First-principles data

We ran PET-OMAD-S (machine-learned potential) on α-Mg₂V₂O₇ (uniaxial [010] strain of -2%) and found that its frequency of the lowest Γ-point optical mode (negative values denote imaginary frequencies) is 109.9 cm-1.
We ran SevenNet-l3i5+D3(BJ) (machine-learned potential) on Cu2N2C2SO (space group Pm) (remark: doubtful: it relaxed to a cell whose proportions differ from the given one's by over 8%) and found that its frequency of the lowest Γ-point optical mode (negative values denote imaginary frequencies) is 49.72 cm-1.
We ran DFT-PBEsol on 36H-SiC (space group P3m1) and found that its frequency of the lowest Γ-point optical mode (negative values denote imaginary frequencies) is 25.81 cm-1, its ε∞ (isotropic average) is 7.180, its zero-frequency electronic refractive index (directional average) is 2.680 and its birefringence (ne − no) is 0.047. Experiment gives SiC (3C, F-43m) an electronic permittivity of 6.52 (index squared extrapolated to zero photon energy, refractive index extrapolation). Experiment gives SiC (6-layer polytype, P63mc) a size of the birefringence of 0.043 (at 589 nm, Thibault's sodium-light value). Experiment gives SiC (6H, P63mc) a refractive index of 2.58.
We ran PET-OMat-S (machine-learned potential) on Fe₄Al₃ (space group I4/mmm) and found that its frequency of the lowest Γ-point optical mode (negative values denote imaginary frequencies) is 129.0 cm-1.
When TiNi₄Au (space group F-43m) is calculated with MACE-MPA-0 (machine-learned potential), the frequency of the lowest Γ-point optical mode (negative values denote imaginary frequencies) is 91.83 cm-1.
When PtGe₄S₃Te₂ (space group I4mm) is calculated with SevenNet-0 (machine-learned potential), the frequency of the lowest Γ-point optical mode (negative values denote imaginary frequencies) is -178.5 cm-1.
When CoAu₂Al₂ (space group I4/mmm) is calculated with EAM (force field), the frequency of the lowest Γ-point optical mode (negative values denote imaginary frequencies) is 59.44 cm-1.
We ran PET-OMat-S (machine-learned potential) on CoVO₄ (space group Cmmm) and found that its frequency of the lowest Γ-point optical mode (negative values denote imaginary frequencies) is -210.9 cm-1.